Computed values

formula & symmetry & functional & result & measured \\
\hline
ScCr$_2$Ga & Fm$\bar{3}$m, No. 225 & HSE06 & calculated band gap 1.07 eV & - \\
KNb(BO$_3$)$_2$ & R$\bar{3}$c, No. 167 & r2SCAN+rVV10 & static relative permittivity 11.4 & - \\
RbVF6 & R-3 & HSE06 & calculated band gap 5.16 eV & - \\
CaPt$_2$Si$_2$ & I4/mmm, No. 139 & r²SCAN & ΔH$_f$ -0.96 eV/atom & - \\
ordered W$_{0.75}$Mo$_{0.25}$Te$_2$ & P$\bar{6}$m2, No. 187 & r²SCAN & minimum direct band gap in r2SCAN (starting point of the model) 0.93 eV & - \\
YNi$_4$B$_4$ & P4$_2$/nmc, No. 137 & r²SCAN & ΔH$_f$ -0.45 eV/atom & - \\
AlPS4 & P-42c & HSE06 & calculated band gap 3.78 eV & - \\
Ba$_2$Sr$_4$N$_3$H$_3$ & C2/m, No. 12 & r2SCAN+rVV10 & volumetric mass density 4.48 g/cm^3; E$_{hull}$ (compound itself excluded from the hull) 15 meV per atom; cohesive energy (E$_{coh}$) 3.57 eV/atom & - \\
NaCaAs & Pnma, No. 62 & r2SCAN+rVV10 & magnetic moment per atom 0.00 μB/atom & - \\
CaMg$_2$GaN$_3$ & R3m, No. 160 & HSE06 & calculated E$_g$ (direct) 1.59 eV & - \\
KInF$_3$ & P$\bar{1}$, No. 2 & HSE06 & calculated E$_g$ (direct) 4.73 eV & - \\
RhPb$_2$ & I4/mcm, No. 140 & r²SCAN & calculated band gap 0.00 eV & band gap = 0 eV (C16, a metal, no gap) \\
K$_2$Mg(CO$_3$)$_2$ & R$\bar{3}$m, No. 166 & r²SCAN & ΔH$_f$ -2.06 eV/atom & - \\
Th$_3$Si$_4$ & Immm, No. 71 & phonons alone in r2SCAN, at 300 K & r2SCAN electron mean free path at 300 K 6.0 nm & - \\
Pd$_3$ZnIn$_2$ & P$\bar{3}$m1, No. 164 & r²SCAN & K$_0$ 140 GPa; G 28 GPa; elastic modulus (E) 78 GPa & - \\
Mg$_2$NiPdSb$_2$ & R3m, No. 160 & r²SCAN & electrical resistivity of a square nanowire 8 nm wide at 300 K (r2SCAN) 23.2 μΩ cm & - \\
Ca5La4Pd6 & R3 & r²SCAN & ΔH$_f$ -0.66 eV/atom & - \\
Ba$_2$ZnBr$_3$Cl$_3$ & P3, No. 143 & r2SCAN+rVV10 & volume per atom 27.1 Å^3/atom & - \\
CaMg$_5$Sb$_4$ & P$\bar{3}$m1, No. 164 & r2SCAN+rVV10 & volumetric mass density 3.99 g/cm^3; E$_{hull}$ (compound itself excluded from the hull) 5 meV per atom; cohesive energy (E$_{coh}$) 2.93 eV/atom & - \\
BeICl & P4$_2$/nmc, No. 137 & r2SCAN+rVV10 & ΔH$_f$ -1.15 eV/atom & - \\
SbAsO$_4$ & P2$_1$/m, No. 11 & PBEsol & volume per atom 15.0 Å^3/atom & volume = 14.65 Å³/atom (diffraction) \\
Ti$_2$CSb$_2$ & R$\bar{3}$m, No. 166 & r2SCAN+rVV10 & largest principal value of the plasma frequency tensor 5.84 eV; average in-plane plasma frequency 5.84 eV & - \\
AgAlTe2 & P-4m2 & r²SCAN & ε$_{elec}$ from r2SCAN 7.58 & - \\
CdIn$_2$I$_8$ & P$\bar{3}$, No. 147 & rev-vdW-DF2 & volume per atom 45.6 Å^3/atom & - \\